Simulation summary

MS-B86bl predicts that tetragonal RhZr₂Mg in P4mm, #99 has a formation enthalpy of -0.41 eV per atom.
r2SCAN predicts that tetragonal RuLaSi in P4/nmm, #129 has a unit-cell edge length a of 4.246 Å, a length of lattice vector c of 7.203 Å, a mass per unit volume of 6.856 g cm⁻³, an average nearest-neighbour interatomic distance of 2.648 Å and an average distance between Si and its 4 nearest neighbours of 2.423 Å. When it is measured, a = 4.211, c = 7.078 Å (diffraction).
r2SCAN-L predicts that trigonal Mo₂WTaN₄ in P3̄m1, #164 has a formation enthalpy of -0.56 eV per atom.
HSE06 gives triclinic AuSrF₅ in P1̄, #2 (at the lattice parameters of CaAuF₅) a calculated bandgap energy of 4.40 eV.
r2SCAN predicts that monoclinic nickel diphosphide (+3% biaxial strain in (010), no Poisson relaxation) has an average nearest-neighbour interatomic distance of 2.217 Å, a min. P–1NN distance of 2.217 Å and a d_max from P to its first coordination shell of 2.260 Å.
PET-OMat-S (machine-learned potential) gives orthorhombic Ru₃V₃NbTa₂Ti₃ in Cmm2, #35 a lowest q = 0 optical phonon frequency ν_opt (minus sign if imaginary) of 113.7 cm-1.
PET-OMAD-S (machine-learned potential) gives orthorhombic TeO₂ (tellurium(IV) oxide) in Fdd2, #43 (at 10 gigapascals) (remark: doubtful: it relaxed to a cell whose proportions differ from the given one's by over 8%) an atomic volume of 12.9 Å^3/atom. Experimentally, TeO2 (P41212) at ambient pressure has a volume of 14.66 Å³/atom (diffraction).
PBEsol predicts that monoclinic TlNa₂KBr₂Cl₂ in P2/m, #10 has a calculated bandgap energy of 3.49 eV.
r2SCAN gives cubic MnTiF₆ (manganese fluorotitanate) in Fm3̄m, #225 (+1% strain applied along the [111] axis) (remark: without LO-TO splitting) a highest phonon wavenumber at q = 0 (without LO–TO splitting) of 639 cm-1.
MACE-MPA-0 (machine-learned potential) gives CsLiZnO2 in P3m1 an atomic volume of 15.3 Å^3/atom.
r2SCAN+SOC gives rhombohedral PbGe₂Si₅ in R3m, #160 a N(E) within ~0.2 eV of EF of 0.088 states/eV per atom.
PBEsol+D3(BJ)-ATM predicts that zinc-blende magnesium telluride (uniaxial ε_[001] = +2%, ε⊥ = 0) has a static dielectric constant ε0 of 7.9. When unstrained MgTe (β, wurtzite, P63mc) is measured, the static permittivity is 6.1.
HSE06 predicts that tetragonal silver indium disulfide ([100]–[001] shear strain: +1.5%) has an average nearest-neighbour interatomic distance of 2.500 Å, a min. Ag–1NN distance of 2.576 Å and a d_max from Ag to its first coordination shell of 2.585 Å.
HSE06 gives tetragonal Al₃GaAu₄ in P4/mmm, #123 (at the lattice parameters of Rh₄GaAl₃) a calculated bandgap energy of 0.00 eV.
LDA predicts that tetragonal MoAs (molybdenum monoarsenide) in P4/nmm, #129 (remark: without LO-TO splitting) has a highest phonon wavenumber at q = 0 (without LO–TO splitting) of 271 cm-1.
r2SCAN predicts that monoclinic ZrNa₂K₂Se₄ in C2/m, #12 has an average distance from the Na site to its 6 nearest neighbors of 2.927 Å.
BEEF-vdW predicts that Sc2InN3 in Immm (at 5 GPa) has a calculated bandgap energy of 1.22 eV.
HSE06 gives cubic WHf₃C₄ in Pm3̄m, #221 a calculated bandgap energy of 0.00 eV.
PET-OMAD-S (machine-learned potential) gives triclinic AlInMgSeS₃ in P1, #1 an atomic volume of 24.2 Å^3/atom.
HSE06+D3(BJ) predicts that monoclinic SbN (antimony mononitride) in C2/m, #12 has a calculated bandgap energy of 1.76 eV.
optB88-vdW gives cubic NiSi₂ (nickel disilicide) in Fm3̄m, #225 a lowest q = 0 optical phonon frequency ν_opt (minus sign if imaginary) of 284.2 cm-1.
r2SCAN+rVV10 gives rhombohedral Zn₃Hg₂S₂Se₃ in R3m, #160 a formation enthalpy of -0.60 eV per atom.
PBEsol predicts that monoclinic Ga₂Ag₂GeO₆ in C2/m, #12 (at 3 gigapascals) has a calculated bandgap energy of 1.00 eV.
MVS predicts that orthorhombic BiPO₄ (bismuth orthophosphate) in Cmcm, #63 has a calculated bandgap energy of 4.62 eV. Measurements on BiPO4 (phase not stated) find a band gap of 4.2 eV (approximate value).
r2SCAN predicts that LiPtIn2 in Fm-3m has an atomic volume of 17.5 Å^3/atom.
PET-OMat-S (machine-learned potential) gives PdSn in P63/mmc (remark: without LO-TO splitting) a highest phonon wavenumber at q = 0 (without LO–TO splitting) of 201 cm-1.
PBEsol predicts that trigonal Sn₂CaS₃ in P3̄m1, #164 has a formation enthalpy of -1.02 eV per atom.
r2SCAN gives Rb2PdAsP in P21/m (+2.4% biaxial strain in the (001) plane, other dimensions held) an energy relative to the unstrained structure of 4.874 meV per atom and an average in-plane normal stress (+ tensile, − compressive) of 1.018 GPa.
LDA predicts that cubic CdNaCs₂F₆ in Fm3̄m, #225 (remark: doubtful: the average over energy may be far from the value at the Fermi level itself, and can even change the other way) has a N(E) within ~0.2 eV of EF of 0.847 states/eV per atom.
r2SCAN predicts that tetragonal Sn₂ZrSc₃ in P4̄m2, #115 has a N(E) within ~0.2 eV of EF of 0.758 states/eV per atom, an orientationally averaged unscreened plasma frequency of 2.278 eV, a Drude plasma frequency for light polarized in the basal plane of 2.500 eV, a Drude plasma energy ħω_p along the c axis of 1.750 eV, a direction-averaged resistivity scaling figure of merit (ρ0λ) of 21.22 10⁻¹⁶ Ω m² and a ρ0λ within the basal plane of 17.62 10⁻¹⁶ Ω m².
TM predicts that tetragonal Au₃RhHf₂ in P4mm, #99 (-0.5% strain applied along the [110] axis) has a N(E) within ~0.2 eV of EF of 0.474 states/eV per atom, an energy relative to the unstrained structure of 0.433 meV per atom and a σ_uniaxial (tensile > 0) of -1.429 GPa.
AM05 gives tetragonal TiSe₂ (titanium(IV) selenide) in P4₂/mnm, #136 a lowest q = 0 optical phonon frequency ν_opt (minus sign if imaginary) of 32.39 cm-1.